Calculated properties

formula	space group	system	method	remark	highest-frequency Γ mode without LO–TO splitting [cm-1]	expt.
ZrSi2-type hafnium digermanide	-	-	HSE06 hybrid DFT	without LO-TO splitting	244	-
SZO (SrZrO<sub>3</sub>)	R3c, No. 161	-	rigid-ion Morse (force field)	without LO-TO splitting	939	-
Ba4N2HBr	R-3m	-	r2SCAN meta-GGA	without LO-TO splitting	727	-
TiMnCoGe	F-43m, No. 216	-	DFT (PBEsol)	without LO-TO splitting	287	-
GdAsO4	I41/amd	+1.12% shear strain between [110] and [001]	PBE0	without LO-TO splitting	895	unstrained GdAsO4 (I41/amd): highest zone-centre phonon 887 cm⁻¹ (polarised Raman)
Sr<sub>2</sub>Sn	Fm-3m, No. 225	-	r2SCAN meta-GGA	without LO-TO splitting	113	-
BaPd<sub>2</sub>P<sub>4</sub>	I4/mmm, No. 139	-	PET-OMat-S (machine-learned potential)	without LO-TO splitting	449	-
Ga4Al3N3Sb4	R3m	-	PET-OMAD-S (machine-learned potential)	without LO-TO splitting	685	-
Nb<sub>3</sub>WMo<sub>4</sub>	P4/mmm, No. 123	-	r2SCAN meta-GGA	without LO-TO splitting	260	-
Bi<sub>2</sub>OSe<sub>2</sub>	C2/m, No. 12	-	MACE-MPA-0+D3(BJ) (machine-learned potential)	without LO-TO splitting	477	-
Mn<sub>2</sub>CuGe	P4/mmm, No. 123	-	MACE-MPA-0 (machine-learned potential)	without LO-TO splitting	240	-
Ba<sub>4</sub>ZnCd	Cmmm, No. 65	-4.5% biaxial strain in the (001) plane	HSE06 hybrid DFT	without LO-TO splitting	110	-